DFT results

TaNbC2 in R-3m, at 5 GPa; PET-OMat-S (machine-learned potential); atomic volume: 11.2 Å³/atom
ordered Zn0.75Cd0.25S0.5Se0.25Te0.25 in Cm, #8, ε_biax = +1% in the (001) plane; PET-OMAD-S (machine-learned potential); E_strain: 1.382 meV/atom; half-trace of the in-plane stress tensor (compression negative): 0.962 GPa
tin lead germanide (SnPbGe2) in R3m, #160; PET-OMat-S (machine-learned potential); K_0: 40 GPa
Ru5Rh3 in Im-3m, on the lattice of Ru5Ni3; PBEsol; net spin moment: 0.12 μB per atom
GaAl7N8 in Cm; LDA (remark: doubtful: it includes the strain energy of another functional's geometry); ΔH_f: -1.66 eV atom⁻¹
ordered Al0.5In1.5O3 in Cm, #8; PBE0@PBE; calculated minimum direct band gap: 3.482 eV
ordered AuAl1.25Ga0.75 in P-43m, #215; PBEsol; electronic DOS in a window of about ±0.4 eV centered on the Fermi energy: 0.320 states/eV per atom
CaCu5-type YNi5; PBEsol; electronic DOS in a window of about ±0.2 eV centered on the Fermi energy: 1.029 states/eV per atom; near-E_F spin polarization: -21.68 %; highest spin magnetic moment among all atomic sites: 0.323 μ_B
1T-HfS2; LDA; calculated minimum direct band gap: 1.650 eV
cesium potassium hafnium fluoride (CsKHfF6) in P3m1, #156, ε_biax = -2.4% in the (0001) plane; PBEsol; calculated VBM–CBM gap: 7.37 eV
ZrO2 in P42/nmc, -1% biaxial strain in the (001) plane; PBE (remark: without LO-TO splitting); highest Γ-point phonon frequency: 642 cm-1; vs experiment: unstrained ZrO2 (tetragonal, P42/nmc): highest zone-centre phonon 648 cm⁻¹ (powder, Raman spectroscopy)
ordered PtGe0.375Si0.625 in Pm, #6, ε_biax = +0.5% in the (001) plane; PET-MAD-S 1.6 (machine-learned potential); atomic volume: 15.7 Å³/atom
ordered InP0.5As0.5 in F-43m, #216; MACE-MPA-0 (machine-learned potential); polycrystalline shear modulus in the Voigt-Reuss-Hill approximation: 24.12 GPa; isotropic Young's modulus in the Voigt–Reuss–Hill (VRH) scheme: 63.84 GPa; elastic constant C11: 79.22 GPa; elastic constant C12: 50.94 GPa; elastic constant C44: 34.48 GPa
cadmium fluoride (CdF2) in P3_121, #152; PBEsol; atomic volume: 13.0 Å³/atom; vs experiment: CdF2 (Fm-3m): volume 13.03 Å³/atom (diffraction)
ordered MoS0.25Se1.25Te0.5 in P3m1, #156, P3m1 ordering, 15% unlike pairs; PBEsol (remark: doubtful: it includes the strain energy of another functional's geometry); ΔH_f: -0.62 eV atom⁻¹
2H delafossite CuInO2, +3% axial strain along [0001] at fixed cross-section; HSE06; calculated VBM–CBM gap: 1.46 eV
titanium tantalum aluminum carbide (Ti3Ta3Al2C4) in P-3m1, #164; r2SCAN; electronic DOS in a window of about ±0.4 eV centered on the Fermi energy: 0.299 states/eV per atom
ordered CuGa0.5In0.5O2 in P-3m1, #164; r2SCAN; softest optical mode frequency at q = 0 (negative if unstable): 44.10 cm-1
ZrTi3O8 in P2/m, -2% biaxial strain in the (010) plane; r2SCAN; lattice constant a: 4.560 Å; cell length b: 3.086 Å; lattice parameter c: 9.142 Å; ρ_calc: 4.683 g/cm3; average nearest-neighbor distance: 1.940 Å; min. O–1NN distance: 1.918 Å
S in Pm-3m; PET-OMat-S (machine-learned potential); atomic volume: 17.2 Å³/atom; vs experiment: S (Fddd): volume 25.76 Å³/atom (298 K, diffraction)
BaY2Zr intermetallic in P-6m2, #187; PET-OMat-S (machine-learned potential); atomic volume: 33.8 Å³/atom
Ge5SiP6 in Cm, #8, uniaxially strained by +1.2% along [100]; PBE+D3(BJ); lattice constant a: 14.64 Å; cell length b: 3.647 Å; lattice parameter c: 8.996 Å; ρ_calc: 4.034 g/cm3; average nearest-neighbor distance: 2.344 Å; min. Ge–1NN distance: 2.358 Å
2H-AlN, uniaxially strained by -0.8% along [0001]; PBEsol+D3; average electron effective mass: 0.37 m0
C16 Zr2Ni in I4/mcm, #140, ε_biax = +3% in the (100) plane; EAM (force field); atomic volume: 18.1 Å³/atom; vs experiment: unstrained Zr2Ni (I4/mcm): volume 18.47 Å³/atom (diffraction)
Pb2SnNb3O9 in P4/mmm, +4.5% shear strain between [001] and [100]; PET-MAD-S 1.6 (machine-learned potential); E_strain: 3.894 meV/atom; shear stress σ_s: 2.001 GPa
manganese nickel phosphide (MnNiP) in P-62m, #189, ε_biax = -3.6% in the (0001) plane; revTPSS; calculated VBM–CBM gap: 0.00 eV
cadmium nickel sulfide (CdNiS2) in Fd-3m, #227; LDA; ΔH_f: -0.42 eV atom⁻¹
Ba3ZnP2S in P4/mmm, #123; PBE0; calculated minimum direct band gap: 2.170 eV
ordered In0.5Ga0.5Se in I222, #23; PBEsol; ΔH_f: -0.40 eV atom⁻¹
tin mercury sulfide (SnHgS2) in Pm, #6; LDA; calculated VBM–CBM gap: 0.00 eV
GeSiN2O in Cm, #8, ε_biax = +1.5% in the (001) plane; PBE; calculated VBM–CBM gap: 3.13 eV
ordered TlGaS0.75Se1.25 in P3m1, #156; PBE0; calculated minimum direct band gap: 1.294 eV